formula & symmetry & system & theory & remark & result & observed \\
\hline
TaRu3Al2 & P4/mmm & - & MS-B86bl & - & density of states within about 0.2 eV of the Fermi level 0.366 states/eV per atom & - \\
HfVS$_{4}$ & P2/m & - & PBEsol+DMFT & - & largest lasting moment of a d shell in the paramagnet 0.948 μB; largest instantaneous moment of a d shell 1.916 μB; mass enhancement of the quasiparticles 1.814 & - \\
BaMgHg$_{2}$Al$_{2}$ & P-3m1 & - & HSE06 hybrid DFT & without LO-TO splitting & highest zone-center phonon frequency 241 cm⁻¹ & - \\
Cs$_{4}$Ca$_{2}$Te$_{3}$S & Cm & - & DFT (PBEsol) & - & mean electron effective mass 0.30 electron masses & - \\
Cd$_{4}$SSe$_{2}$Te & R3m & +2% biaxial strain in the (10-10) plane & DFT (PBEsol) & without LO-TO splitting & highest zone-center phonon frequency 264 cm⁻¹ & - \\
RbLiSe & P-6m2 & - & DFT (PBEsol) & - & volume 27.6 Å³ per atom & - \\
SeO2 & P42/mbc & - & r²SCAN+D4 & - & volume 14.7 Å³ per atom & volume = 14.75 Å³/atom (286 K, diffraction) \\
Al$_{4}$BSb$_{5}$ & R3m & - & LAK & doubtful: it includes the strain energy of another functional's geometry & formation energy 0.00 eV per atom & - \\
SrMgTe$_{2}$ & R-3m & - & DFT-LDA & without LO-TO splitting & highest zone-center phonon frequency 227 cm⁻¹ & - \\
Zn$_{6}$S$_{2}$TeSe$_{3}$ & P1 & +0.75% uniaxial strain along [001] & Stillinger-Weber (force field) & - & energy relative to the unstrained cell 0.354 meV/atom; uniaxial stress, positive in tension 0.678 GPa & - \\
Au$_{4}$AgSn$_{3}$ & Pmm2 & -1% uniaxial strain along [001] & r2SCAN meta-GGA & - & lowest optical phonon at the zone centre (negative if imaginary) 27.80 cm⁻¹ & - \\
CrIr$_{3}$ & Pm-3m & +3% uniaxial strain along [111], other dimensions held & MACE-MPA-0 (machine-learned potential) & - & lowest optical phonon at the zone centre (negative if imaginary) 83.42 cm⁻¹ & - \\
AgYAl & P6$_{3}$/mmc & - & r2SCAN meta-GGA & - & density 5.726 g/cm³; mean distance to the nearest neighbour 2.834 Å; lattice constant a 4.600 Å; lattice constant c 7.082 Å; mean distance from the Ag site to its 3 nearest neighbours 2.656 Å & - \\
Pb$_{7}$C$_{3}$ & Imm2 & - & r2SCAN meta-GGA & - & formation energy 0.92 eV per atom & - \\
K$_{2}$GeCl$_{6}$ & I4/m & - & DFT (PBEsol) & - & lowest optical phonon at the zone centre (negative if imaginary) 25.54 cm⁻¹; mean electronic relative permittivity 3.056; long-wavelength refractive index (mean over directions) 1.748 & - \\
AlGeO$_{3}$ & P-31m & - & SCAN & - & calculated smallest direct gap 3.938 eV & - \\
TlScCdF$_{6}$ & P312 & - & PET-MAD-S 1.6 (machine-learned potential) & - & volume 18.8 Å³ per atom & - \\
sodium & Im-3m & - & vdW-DF3-opt1 & - & density of states within about 0.2 eV of the Fermi level 0.448 states/eV per atom; mean Fermi velocity 10.84 10⁵ m/s; Drude plasma energy (mean over directions) 6.127 eV; resistivity times mean free path, ρλ (mean over directions) 13.69 10⁻¹⁶ Ω m² & plasma energy = 5.71 eV (bcc, optical) \\
InGa$_{2}$AlSb$_{3}$As & P1 & - & DFT (PBEsol) & doubtful: the gap is so narrow that the bands may be inverted & hole mass (harmonic mean over directions) 0.060 m_e & - \\
MgSnHg$_{2}$S$_{4}$ & Cm & - & SevenNet-l3i5 (machine-learned potential) & without LO-TO splitting & highest zone-center phonon frequency 303 cm⁻¹ & - \\
gadolinium pyrosilicate & C2/m & at 20 GPa & DD-r²SCANH & - & net magnetic moment 1.27 μB per atom & - \\
Rb$_{2}$NaLiBr$_{4}$ & P4mm & - & rSCAN & doubtful: it includes the strain energy of another functional's geometry & energy of mixing from RbLiBr2 and RbNaBr2 in the P4/nmm structure 4.102 meV/atom & - \\
TaV$_{2}$N & C2/m & - & PET-OMat-S (machine-learned potential) & without LO-TO splitting & highest zone-center phonon frequency 683 cm⁻¹ & - \\
Na$_{4}$Be$_{4}$AsP$_{3}$ & I4mm & at 3 GPa & r2SCAN meta-GGA & - & change in volume -4.955 % & - \\